Computed values

Formula & Space group & experiment & Theory & Atomic volume [Å3/atom] \\
\hline
Pd6MoNb & Pmm2 & - & r²SCAN & 15 \\
C16H14FeN6S4 & P-1 & volume 12.38 Å³/atom (293 K, diffraction) & r2SCAN+rVV10 & 12 \\
SnSc3O & P4/mbm & - & r²SCAN & 18 \\
C20H16N2O8 & P-1 & volume 10.12 Å³/atom (295 K, diffraction) & r2SCAN+rVV10 & 9 \\
RuPr3Cl3 & Pnma & volume 25.76 Å³/atom (293 K, diffraction) & r2SCAN+rVV10 & 25 \\
Ga5PdMg & P4/mmm & - & r²SCAN & 18 \\
scottyite (Cu2BaSi2O7) & - & volume 12.96 Å³/atom (diffraction) & r²SCAN & 13 \\
ordered TiBr1.5Cl1.5 & Pm & - & r2SCAN+U+rVV10 & 27 \\
MgGe(PO4)2 & C2/m & - & r²SCAN & 10 \\
Ni2B & Pnma & Ni2B (I4/mcm): volume 8.82 Å³/atom (diffraction) & r²SCAN & 9 \\
Al3CuPd4La2 & P-4m2 & - & r²SCAN & 19 \\
ZrTi3C2 & P-3m1 & - & r²SCAN & 14 \\
Pd2Rh3Fe4 & C2/m & - & r²SCAN & 14 \\
Zn4FrP3 & P4/mmm & - & r²SCAN & 22 \\
ZnNi2Ba2 & Immm & - & r²SCAN & 26 \\
TaMgCaN3 & P21/m & - & r²SCAN & 12 \\
VFe2S3 & P21/m & - & r2SCAN+rVV10 & 18 \\
Cu2CsF4 & I41/a & - & r²SCAN & 17 \\
Pb2TlLiI6 & R3 & - & r2SCAN+rVV10 & 41 \\
BaK5I6 & C2/m & - & r2SCAN+rVV10 & 43 \\
ordered PdIn0.75Ga0.25 & R3 & - & r²SCAN & 17 \\
Co5Si & P4/mmm & - & r²SCAN & 11 \\
CuBi2F12 & P-1 & - & r2SCAN+U+rVV10 & 13 \\
Mn5V3Zr4 & Amm2 & - & r²SCAN & 16 \\